Simulation summary

When Hf3SnO8 (alloy, Pbcn) is measured, the static permittivity is 13 (dielectric measurement). Within r²SCAN, Hf3SnO8 (P1, No. 1) is found to have an ε(0) of 18.0.

Within r2SCAN+rVV10, α-PbO (P4/nmm) is found to have an elongation of the Wulff shape of 1, a particle flatness (Wulff model) of 2.76, a percentage of total facet area from the dominant form in the equilibrium morphology of 57 %, an average surface energy of the equilibrium crystal shape of 0.36 J/m^2, a formation energy ΔEf for a 5 nm crystallite of -1.200 eV atom⁻¹ and a Wadell sphericity of the Wulff polyhedron of 0.75.

Within r²SCAN, Ba3Sm2WO9 (P-3m1) (remark: 4f moments left out) is found to have a magnetization M of 0.00 μB/atom.

Experiment gives NaAgF4 (I4/mcm) a volume of 13.50 Å³/atom (diffraction). NaAgF4 (I4/mcm, No. 140) was studied in r2SCAN+rVV10, where its mean atomic volume equals 12.8 Å3/atom.